Computed values

## GaPtTa [F-43m, #216], ε_[110] = -1%, uniaxial
PBEsol results
volume: 17.8 Å³ per atom

## ZnTi₂N [P6₃/mmc, #194]
AM05 results
volume: 12.8 Å³ per atom

## PtZrGe [P-6m2, #187]
PBEsol results
volume: 16.8 Å³ per atom
observed: PtZrGe (Pnma): volume 16.91 Å³/atom (295 K, diffraction)

## SiBr₂Cl [C2/m, #12], at p = 2 GPa
r2SCAN+D3(BJ) results
volume: 27.8 Å³ per atom

## Ni₂ZrMg [Fm-3m, #225]
r2SCAN+rVV10 results
volume: 14.8 Å³ per atom

## In₂Ca₂S₅ [P-3m1, #164], -1.6% (0001) biaxial strain
PET-MAD-S 1.6+D3(BJ) (machine-learned potential) results
volume: 24.4 Å³ per atom

## Al₅C₃N [P6₃mc, #186], ε_[11-20] = +0.5%, uniaxial
LDA results
volume: 11.1 Å³ per atom
observed: unstrained Al5C3N (P63mc): volume 11.22 Å³/atom (diffraction)

## ZnSnSbP [Cc]
PBEsol results
volume: 26.2 Å³ per atom

## SrBi2ZrO6 [R-3]
PBEsol results
volume: 16.1 Å³ per atom

## Ca2Ni3Au [R-3m]
PBEsol results
volume: 16.1 Å³ per atom

## Al₃Cr₈B [P422, #89]
MS1 results
volume: 11.9 Å³ per atom

## SnO₂ [I-42d, #122]
PBEsol results
volume: 21.9 Å³ per atom
observed: SnO2 (P42/mnm): volume 11.92 Å³/atom (diffraction)